DFT results

Compound & Symmetry & Case & Functional & Remark & Calculated lowest direct bandgap [eV] & experiment \\
\hline
Na2SrGeS4 & R3c & on the r2SCAN structure & CAM-B3LYP & - & 6.64 & optical gap 3.8 eV (at an unstated temperature, from the absorption edge) \\
TlCl & Pm-3m & - & optB86b-vdW & - & 2.04 & smallest direct gap 3.41 eV (CsCl structure, 4.2 K, X6+ to X6-) \\
monoclinic Zn$_2$MoO$_7$Te & #4 & - & HSE06+D3 & D3 may have made this false & 4.90 & - \\
vacancy-ordered double perovskite rubidium hexabromotellurate & - & - & BLYP & - & 2.28 & - \\
NaBaP3O9 & P212121 & on the r2SCAN structure & CAM-B3LYP & - & 10.65 & - \\
orthorhombic W$_2$BiErO$_9$ & #62 & - & vdW-DF3-opt2 & 4f levels left out & 3.00 & - \\
orthorhombic PbCsI$_2$Br & #62 & on the r2SCAN+rVV10 structure & G0W0 from r2SCAN, plus r2SCAN's shift by spin-orbit coupling & - & 2.16 & - \\
wurtz-stannite MgCu$_2$SiS$_4$ & - & on the r2SCAN structure & an optimally tuned hybrid with spin-orbit coupling & - & 3.44 & band gap 3.2 eV (orthorhombic) \\
tetragonal Ta$_2$Mn$_3$O$_8$ & #88 & on the r2SCAN+U structure & LC-ωPBE & - & 9.33 & - \\
grossite (CA2) & - & - & B3LYP & - & 6.09 & - \\
perovskite holmium cobaltite & - & on the r2SCAN+U structure & CAM-B3LYP & 4f levels left out & 6.49 & - \\
orthorhombic PdAg$_2$O$_2$ & #71 & - & PBE0 & - & 2.97 & - \\
rhombohedral arsenic(III) iodide & #148 & on the r2SCAN+rVV10 structure & QSGW & - & 3.53 & - \\
monoclinic sodium hexatitanate & #12 & - & HSEsol & - & 4.74 & band gap 3.5 eV (powder) \\
orthorhombic dysprosium orthoferrite & #62 & - & r2SCANh & 4f levels left out & 3.06 & DyFeO3 (Pnma): band gap 2.1 eV (nanostructure) \\
FeSi2 & Cmce & - & PBE0 & - & 2.44 & smallest direct gap 0.89 eV (beta-FeSi2, single crystal, 80 K, photoconductivity) \\
celestine (SrSO4) & Pnma & - & rVV10 & - & 5.84 & - \\
spinel tin(IV) nitride & #227 & - & r2SCAN0 & - & 2.90 & band gap 1.6 eV (γ, spinel, direct, approximate) \\
BaTm2CuO5 & Pnma & - & BLYP & 4f levels left out & 0.83 & - \\
delafossite silver indium oxide & #166 & - & HSE06+D3 & - & 2.64 & smallest direct gap 3.0 eV (3-layer polytype, powder, diffuse reflectance) \\
elpasolite cesium silver indium chloride & - & - & r2SCAN0 & - & 3.67 & - \\
trigonal cesium hexafluorohafnate & #164 & - & PBE+D3 & - & 7.36 & - \\
antifluorite sodium selenide & - & on the r2SCAN+rVV10 structure & QSGW & - & 5.11 & - \\
antifluorite lithia & - & - & B3LYP & - & 7.70 & - \\